Simulation summary

As6 B1 Ga5 (space group P3m1), neutral lithium interstitial (Liᵢ), 48-atom supercell by DFT (PBEsol) -> calculated HOMO-LUMO gap 0.000 eV
rock salt sodium chloride, (001) slab, 11.2 Å slab by SCAN -> VBM depth below vacuum 7.1 eV; vs experiment: NaCl (Fm-3m): ionisation energy 8.54 eV (photoelectric threshold)
face-centered cubic platinum, (111) slab, 6.9 Å slab by DFT (PBE) -> average nearest-neighbor distance 2.805 Å, vertical distance between the film's topmost and bottommost nuclei 4.619 Å, shortest nearest-neighbor distance 2.805 Å
Pb2 S1 Se1 (space group R-3m), sulfur-site chlorine (ClS), 1 of 7 replaced by LAK -> calculated largest gap near EF 1.131 eV, calculated HOMO-LUMO gap 0.000 eV; vs experiment: undoped PbS0.5Se0.5 (alloy, Fm-3m): band gap 0.33 eV (300 K)
ZB gallium arsenide by HSE06@PBE -> calculated largest gap near EF 0.753 eV, calculated HOMO-LUMO gap 0.753 eV; vs experiment: band gap 1.4 eV (cubic, 298 K)
Cd3S2Se (space group P3m1), neutral S vacancy (site 1 of 4), 36-atom cell, from the pure elements by PBEsol+D3 -> defect formation energy 3.0 eV
antifluorite lithium selenide, (110) slab, 8.5 Å slab by RPBE -> electron affinity (EA) 1.5 eV
InP, (10-10) film, about 10 Å thick by DFT (PBEsol) -> calculated energy gap 0.0 eV
CdZnO2 (space group R3m) by PBE+D3 -> volume 14 Å3/atom
C2 Nb1 Si1 (space group P3m1), niobium-site zirconium (ZrNb) (site 1 of 2), 1 of 8 replaced by PET-OMat-S (machine-learned potential) -> ΔE_sub -0.6 eV
Hf1 O1 Si1 (space group P4/nmm) by DFT (PBEsol) (remark: doubtful) -> density of states within about 0.2 eV of the Fermi energy 0.150 states/eV per atom
3R-molybdenum diselenide, isolated sheet, N = 3 layers by PBE+D3(BJ) -> hole effective mass (harmonic mean over directions) 0.950 mₑ
manganese(II) oxide (space group R-3m), neutral vacancy on the manganese sublattice (VMn), 28-atom supercell by r²SCAN+rVV10 -> total spin moment ms of the cell 3 Bohr magnetons, maximum local spin moment 4.175 Bohr magnetons
Bi1 Sb3 Se3 Te3 (space group Cm), isolated sheet, 1-layer by RPBE+D3 (remark: doubtful) -> electron affinity (EA) 4.1 eV
Al5GaP2As3Sb (space group Cm) by PET-MAD-S 1.6 (machine-learned potential) -> volume 23 Å3/atom
S6 Sn1 Ti1 V1 (space group Cm), isolated sheet, N = 2 layers by PBE+D3(BJ) (remark: doubtful) -> work function Φ 6.0 eV
MgHg2 (space group I4/mmm), (110) surface, 13.8 Å film by DFT (PBEsol) -> density of states within about 0.2 eV of the Fermi energy 0.343 states/eV per atom
Au2 Br1 Cl1 (space group I-4m2) by PBE+D3(BJ) -> hole effective mass (harmonic mean over directions) 0.394 mₑ, modulus of rigidity (Hill average) 3.05 GPa, Young's modulus E in the Hill approximation 8.70 GPa, maximum zone-centre vibrational frequency of the computational cell 303.7 cm⁻¹, energy relative to the composition-weighted average of AuCl and AuBr in their I41/amd forms -0.049 meV atom⁻¹, νH 0.424
Ge2 O10 Si3 (space group C2), germanium-site aluminum (AlGe), 1 of 4 replaced by DFT (PBE) -> total spin moment ms of the cell 0.995 Bohr magnetons, maximum local spin moment 0.158 Bohr magnetons
S3 Se1 Sn2 (space group P-3m1), neutral selenium-on-tin antisite (SeSn) (next to 4 S and 2 Se), 36-atom cell, chemical potentials of the pure elements by PBE+D3(BJ) -> defect formation energy 1.9 eV
calcium nitride bromide (space group R-3m), biaxially strained by +2.25% in the ordered crystal's own (0001) plane by DFT (r2SCAN) -> calculated largest gap near EF 2.788 eV, calculated HOMO-LUMO gap 2.788 eV
Lu1 Y1 (space group R-3m), (10-10) slab, 6.0 Å slab by DFT (PBE) (remark: doubtful: it includes the strain energy of another functional's geometry) -> surface energy γ 1.1 J/m^2
ruthenium (space group Fm-3m), (111) slab, 13.0 Å slab by DFT (PBE) (remark: doubtful: it includes the strain energy of another functional's geometry) -> surface energy γ 2.5 J/m^2
zirconium titanate (space group Pmma) by DFT (PBEsol) -> cell parameter a 3.893 Å, unit cell dimension b 3.879 Å, unit cell dimension c 10.15 Å, density 4.401 g/cm^3, average nearest-neighbor distance 1.982 Å, shortest nearest-neighbor distance 1.938 Å; vs experiment: ZrTiO4 (orthorhombic, Pbcn): density 5.15 g/cm³ (theoretical density from unit cell)